We ran BLYP on B11 ZrAg (P4/nmm) and found that its volume is 21.3 Å³/atom. Experiment gives it a volume of 19.85 Å³/atom (diffraction).

We ran PBE on Cu1 La1 O1 Te1 (P4/nmm) and found that its volume is 20.7 Å³/atom.

When orthorhombic CaZrO3 (Pnma) is calculated with r²SCAN, the volume is 12.9 Å³/atom. Experimentally, CaZrO3 (Pnma) has a volume of 12.87 Å³/atom (diffraction).

When H1 K1 O1 (P2_1/c) is calculated with r2SCANh, the volume is 13.5 Å³/atom. Experimentally, it has a volume of 14.04 Å³/atom (diffraction).

When B2 Co3 Y1 (P6/mmm) is calculated with PBE+D3, the volume is 10.6 Å³/atom. As measured, it has a volume of 11.01 Å³/atom (diffraction).

When fcc Ca (Fm-3m) is calculated with vdW-DF3-opt2, the volume is 40.2 Å³/atom. Experiment gives it a volume of 43.63 Å³/atom (299 K, diffraction).

When Ga1 Gd4 S9 Sb1 (Aea2) is calculated with LDA, the volume is 20.8 Å³/atom. As measured, it has a volume of 22.16 Å³/atom (293 K, diffraction).

We ran PBE0 on B1 H4 Na1 (P4_2/nmc) and found that its volume is 9.1 Å³/atom.

We ran r2SCANh on Co1 Ge3 La1 (I4mm) and found that its volume is 18.4 Å³/atom. Measurements on it find a volume of 18.67 Å³/atom (diffraction).

When monoclinic ZrO2 (P21/c) is calculated with r2SCAN+D4, the volume is 11.7 Å³/atom. Measurements on ZrO2 (P21/c) find a volume of 11.73 Å³/atom (298 K, diffraction).

When L21 Co2FeSi is calculated with r²SCAN, the volume is 11.0 Å³/atom.

We ran vdW-DF2 on Ag2 Gd1 (I4/mmm) and found that its volume is 24.8 Å³/atom. When it is measured, the volume is 21.84 Å³/atom (diffraction).

When β-SrCN2 is calculated with RPBE, the volume is 18.2 Å³/atom. In the lab, it shows a volume of 17.12 Å³/atom (293 K, diffraction).

When Ru2VGe (Fm-3m) is calculated with PBE, the volume is 13.7 Å³/atom.

We ran LAK on Ga3 Nb5 (I4/mcm) and found that its volume is 17.5 Å³/atom. As measured, it has a volume of 16.78 Å³/atom (diffraction).

We ran MACE-MPA-0 (a learned potential that was trained on PBE), at its own relaxed structure and not DFT's on Br1 In1 (Cmcm) and found that its volume is 34.9 Å³/atom. Experimentally, it has a volume of 32.67 Å³/atom (diffraction).

We ran vdW-DF3-opt2 on Cu1 Rb1 Se3 Zr1 (Cmcm) and found that its volume is 24.7 Å³/atom.

We ran vdW-DF2 on B4 Mn1 (P2_1/c) and found that its volume is 7.5 Å³/atom. In the lab, B4 Mn1 (C2/m) shows a volume of 7.33 Å³/atom (diffraction).

We ran r2SCANh on marcasite-type RuAs2 and found that its volume is 16.6 Å³/atom. Experimentally, it has a volume of 16.61 Å³/atom (diffraction).

We ran PBE on B2 LaMg and found that its volume is 31.2 Å³/atom. In experiments on LaMg (Pm-3m), the volume is 31.29 Å³/atom (diffraction).

When chalcopyrite CdSnP2 is calculated with r²SCAN, the volume is 25.5 Å³/atom.

We ran AM05 on spinel CdIn2O4 (Fd-3m) and found that its volume is 13.9 Å³/atom. In the lab, it shows a volume of 13.75 Å³/atom (diffraction).

When matlockite-type BaClF (P4/nmm) is calculated with revPBE+D3, the volume is 23.6 Å³/atom. As measured, it has a volume of 23.25 Å³/atom (diffraction).

When NaV2O4 (C2/c) is calculated with HSEsol, the volume is 11.5 Å³/atom. In experiments on it, the volume is 11.58 Å³/atom (293 K, diffraction).

We ran revPBE+D3 on Sn3 Y5 (P6_3/mcm) and found that its volume is 27.4 Å³/atom. In the lab, Sn3 Y5 (P63/mcm) shows a volume of 28.03 Å³/atom (diffraction).

When 1T-SnS2 (on the r2SCAN+rVV10 structure) is calculated with AFQMC (remark: in a supercell of 9 atoms, carried to the infinite crystal by the RPA), the volume is 22.7 Å³/atom.

We ran AM05 on half-Heusler MnPtSn (F-43m) and found that its volume is 19.1 Å³/atom. Experimentally, it has a volume of 20.47 Å³/atom (diffraction).

We ran AM05 on alpha-AgGaO2 (R-3m) and found that its volume is 12.0 Å³/atom. Experimentally, AgGaO2 (Pna21) has a volume of 13.59 Å³/atom (293 K, diffraction).

We ran LAK on Cu3 P1 S4 (Pmn2_1) and found that its volume is 18.1 Å³/atom. In the lab, Cu3 P1 S4 (Pmn21) shows a volume of 17.52 Å³/atom (diffraction).

When CsCl-type TiNi is calculated with BLYP, the volume is 14.1 Å³/atom. When TiNi (P21/m) is measured, the volume is 13.64 Å³/atom (diffraction).

We ran B3LYP on perovskite KCoF3 (Pm-3m) and found that its volume is 13.9 Å³/atom. In experiments on it, the volume is 13.49 Å³/atom (diffraction).

When Ag8SiS6 (Pna21) is calculated with vdW-DF3-opt2 (remark: it relaxed far from the starting structure), the volume is 19.5 Å³/atom. As measured, it has a volume of 19.59 Å³/atom (diffraction).